With r2SCANh, we obtain for Cs2KRbCa4Sb4 (space group No. 107) (-1.5% uniaxial strain along [100], other dimensions held) a computed direct band gap of 2.425 eV.

With HISS+SOC, we obtain for Ag2ZnCl4 (space group No. 121) a computed direct band gap of 4.583 eV, a direction-averaged hole mass mh (harmonic mean) of 1.323 m0, a Voigt–Reuss–Hill shear modulus of 3.44 GPa, a Young's modulus (Voigt–Reuss–Hill average) of 9.52 GPa, an elastic stiffness constant C11 of 15.85 GPa and an elastic stiffness constant C12 of 11.31 GPa.

Calculations on BeZnSeTe (space group No. 25) (+3.6% uniaxial strain along [001]) with DD-r2SCANH yield a computed direct band gap of 2.576 eV.

With HISS, we obtain for Ge2N2O (space group No. 36) (-1% uniaxial strain along [010]) a computed direct band gap of 5.552 eV.

As measured, unstrained MoTe2 (P63/mmc) has a smallest direct gap of 1.06 eV (spectroscopic ellipsometry). Calculations on hexagonal MoTe2 (+2.25% uniaxial strain along [1-100], other dimensions held) with HSE06 yield a computed direct band gap of 1.297 eV.

With HSE06, we obtain for NaTe (space group No. 2) a computed direct band gap of 1.369 eV.

With WC, we obtain for RbTl2NbSe4 (space group I-42m) (at 3 GPa) a computed direct band gap of 1.726 eV.

Calculations on MgCdZnTeO6 (space group No. 146) with HSE06 yield a computed direct band gap of 3.569 eV and a direction-averaged hole mass mh (harmonic mean) of 2.556 m0.

With PBE0, we obtain for LiVOsGe (space group No. 216) a computed direct band gap of 2.233 eV.

Calculations on Si4C3Ge (space group No. 121) (+0.8% uniaxial strain along [001]) with TASK yield a computed direct band gap of 0.585 eV.

With r2SCAN0, we obtain for ZrSiC2 (space group No. 156) (-2.4% biaxial strain in the (0001) plane) a computed direct band gap of 1.777 eV.

Calculations on MgZnHg4Se4Te2 (space group No. 8) with TASK yield a computed direct band gap of 0.805 eV.

Calculations on MgPb2I6 (space group No. 12) with mBJ yield a computed direct band gap of 3.340 eV.

With r2SCAN+D3(BJ), we obtain for Al5P3Sb2 (space group No. 160) (-1.5% biaxial strain in the (10-10) plane) a computed direct band gap of 0.774 eV.

With optB88-vdW, we obtain for Ga3AlP2As2 (space group P3m1) a computed direct band gap of 0.866 eV.

Calculations on ScGaZnO4 (space group No. 160) (+1.5% biaxial strain in the (0001) plane, other dimensions held) with HSE06 yield a computed direct band gap of 4.123 eV.